Simulation summary

Formula, Space group, System, Method, Remark, Result, measured
BiSb5Se3Te6, -, "sheet, +1.5% uniaxial strain along a shortest lattice vector", DFT (PBE), -, valence band maximum below the vacuum level 5.00 eV, -
Ti₃HfC₃N, R3m, -0.5% biaxial strain in the (0001) plane, GFN1-xTB (tight binding), -, atomic volume 10.0 Å3/atom, -
ZrSSe, -, "two-dimensional crystal, +0.5% biaxial strain in its plane", DFT (PBEsol), without LO-TO splitting, highest optical phonon frequency at Γ 316 cm^-1, -
Al₂LuLaO₆, R3, -0.5% biaxial strain in the (0001) plane, optB88-vdW, -, hole effective mass (harmonic mean over directions) 1.710 mₑ, -
BiSbSe3, R3m, -, PBEsol+D3(BJ), -, computed band gap 0.00 eV, -
B2 MnPd, Pm3̄m, +3% biaxial strain in the (110) plane, SevenNet-0 (machine-learned potential), -, atomic volume 15.7 Å3/atom, unstrained MnPd (Pm-3m): volume 15.63 Å³/atom (diffraction)
Pb₃SSeTe, P3m1, -, DFT (PBE), -, computed Eg (direct) 0.445 eV, -
beta-quartz SiO₂, -, "+4.5% biaxial strain in the (0001) plane, other dimensions held", DFT (PBEsol), -, computed Eg (direct) 5.359 eV, "unstrained SiO2 (P42/mnm): optical gap 8.75 eV (single crystal, 290 K, optical absorption threshold)"
antifluorite Mg₂Ge, -, -, WC, -, Voigt–Reuss–Hill shear modulus 43.51 GPa; VRH Young's modulus 102.4 GPa; elastic constant C11 112.0 GPa; elastic constant C12 23.08 GPa; elastic constant C44 42.88 GPa; νH 0.176, "shear modulus 46.8 GPa (Voigt average from measured stiffnesses), C11 117.9 GPa, C12 23 GPa (single crystal, 298 K, adiabatic), C44 47 GPa (single crystal, 298 K, adiabatic)"
LiMnAs, P4/nmm, -1% uniaxial strain along [110], PET-OMat-S (machine-learned potential), -, atomic volume 14.8 Å3/atom, -
Ga3As2Sb, Imm2, -, DFT (PBEsol), -, mean nearest-neighbor separation 2.480 Å; lattice parameter a 4.116 Å; cell parameter along the b axis 12.33 Å; c 5.801 Å; average nearest-neighbor distance at the 4-coordinate Ga site 2.518 Å, -
Sn₂SrPbO₆, Fm3̄m, -, DFT (PBE), -, lowest q = 0 optical phonon frequency ν_opt (minus sign if imaginary) -174.7 cm^-1, -
TiSiC₂, R3m, -, DFT (PBEsol), -, elastic constant C13 101.5 GPa; elastic constant C33 372.1 GPa; elastic constant C44 24.02 GPa; νH 0.347, -
ordered Cd₀.₅Zn₀.₅Se, R3m, -, r2SCAN meta-GGA, without LO-TO splitting, highest optical phonon frequency at Γ 210 cm^-1, -
Zn₃SSeTe, P3m1, -0.75% biaxial strain in the (0001) plane, PBE+D3(BJ), -, hole effective mass (harmonic mean over directions) 0.233 mₑ; E_strain 1.029 meV atom⁻¹; average in-plane stress (σxx + σyy)/2 (tensile > 0) -0.923 GPa, -
FeCdSeTe, R3m, -, PET-OMat-S (machine-learned potential), not the ground state; without LO-TO splitting, highest optical phonon frequency at Γ 178 cm^-1, -
body-centered cubic Nb, -, -, DFT (PBEsol), -, atomic volume 17.5 Å3/atom, volume 18.56 Å³/atom (diffraction)
GaIn₂Sb₃, Imm2, -, DFT (PBEsol), -, D_calc 5.655 g/cm³; mean nearest-neighbor separation 2.709 Å; lattice parameter a 4.514 Å; cell parameter along the b axis 13.54 Å; c 6.387 Å; average nearest-neighbor distance at the 4-coordinate Sb site 2.766 Å, -
InS, P6₃/mmc, started as P63/mmc, PBE+D3(BJ), -, ΔHf -0.59 eV atom⁻¹, InS (Pnnm): formation enthalpy -32 kcal/mol (298 K)
Zr2O3S, Pmm2, "+2% biaxial strain in the (001) plane, other dimensions held", DFT (PBE), -, electron effective mass 0.72 mₑ, -
NbWTi2O8, Pm, +2.4% biaxial strain in the (100) plane, DFT (PBEsol), -, computed band gap 0.00 eV, -
CoRh, P3m1, -, DFT (PBEsol), -, magnetic moment 1.06 μ_B/atom, -
MgCdSSe, P3m1, -2.4% biaxial strain in the (10-10) plane, r2SCAN meta-GGA, -, E_strain 6.992 meV atom⁻¹; average in-plane stress (σxx + σyy)/2 (tensile > 0) -1.822 GPa, -
R-phase FeBiO₃, -, +1.2% biaxial strain in the (0001) plane, DFT (PBEsol), -, lattice parameter a 5.610 Å; c 13.52 Å; D_calc 8.457 g/cm³; mean nearest-neighbor separation 2.018 Å; min. Fe–1NN distance 1.945 Å; largest Fe–ligand distance in the first coordination shell 2.123 Å, "unstrained FeBiO3 (rhombohedral R3c): a = 5.58, c = 13.874 Å (powder, XRD Rietveld); unstrained FeBiO3 (perovskite, R3c): density 8.331 g/cm³ (from unit-cell volume)"
Al4Te3, R-3m, -, r²SCAN+rVV10+SOC, -, density of states within about 0.2 eV of the Fermi energy 0.350 states/eV per atom, -
ordered BaZr₀.₅Ti₀.₅O₃, P4/mmm, -, DFT (PBEsol), -, lattice parameter a 4.094 Å; c 8.117 Å; D_calc 6.223 g/cm³; mean nearest-neighbor separation 2.168 Å, -
ordered LiGa₀.₅Al₀.₅O₂, C222₁, +2% biaxial strain in the (001) plane, HSE06@PBE, -, computed band gap 5.39 eV, -
ordered SnS₀.₅Se₁.₅, P3̄m1, at 1.5 GPa, r²SCAN+D3(BJ), -, relative volume change -4.561 %, -
MoSnTeO₈, P3m1, -, DFT (PBE), doubtful, hole effective mass (harmonic mean over directions) 3.467 mₑ, -
YLa₃O₆, R3̄, "-3% biaxial strain in the (0001) plane, other dimensions held", SCAN, -, computed Eg (direct) 4.372 eV, -
TiWSn4, Fdd2, -, DFT (PBEsol), -, lattice parameter a 5.543 Å; cell parameter along the b axis 9.555 Å; c 18.86 Å; D_calc 9.397 g/cm³; mean nearest-neighbor separation 2.810 Å; min. W–1NN distance 2.763 Å, -
ZnCd₂Cl₆, P3̄m1, "+4.5% uniaxial strain along [11-20], other dimensions held", r²SCAN+D3(BJ), -, E_strain 6.566 meV atom⁻¹; uniaxial stress σ (positive in tension) 2.215 GPa, -